First-principles data

TASK gives Sn$_2$PbSi$_5$ (Cm) a calculated energy gap of 0.33 eV. DFT-r2SCAN predicts that Mn$_3$WV$_8$ (P$\bar{4}$m2) (remark: doubtful) has a volume of 13.8 Å³/atom. LAK gives Ru$_3$Si (Fm$\bar{3}$m) a net magnetic moment μ of 0.96 μB per atom. PET-MAD-S 1.6+D3(BJ) (machine-learned potential) gives LaFBr2 (P63/mmc) (-1.5% uniaxial strain along [11-20]) a strain energy of 1.521 meV/atom and a uniaxial stress (tension positive) of -1.190 GPa. PET-OMat-S (machine-learned potential) gives iridium pernitride (IrN$_2$) (P2$_1$/c) (-0.75% uniaxial strain along [100]) a volume of 9.3 Å³/atom. MS1 gives TiTa$_2$W (P4/mmm) a volume of 17.0 Å³/atom. DFT-PBEsol predicts that PtLi$_2$Cu$_4$ (I4/mmm) has a volume of 13.4 Å³/atom. r2SCAN+D3(BJ)-ATM gives BaSnTeO$_6$ (P$\bar{6}$c2) an electron effective mass m* of 0.47 m₀. rVV10 predicts that HfZr$_2$S$_2$Se$_2$Te$_2$ (Cm) has a volume of 27.4 Å³/atom. rev-vdW-DF2 predicts that Sc$_2$NbAlC (P4/mmm) (on the lattice of Sc2ZrAlC) has a calculated energy gap of 0.00 eV. DFT (LDA) predicts that AgInTe2 (I-42d) (remark: without LO-TO splitting) has a highest Γ-point phonon frequency of 176 1/cm. In experiments on it, the highest zone-centre phonon is 168 cm⁻¹ (far-infrared reflectivity). HISS+SOC predicts that IrRuCu$_2$Al$_4$ (P3m1) has a calculated energy gap of 0.00 eV.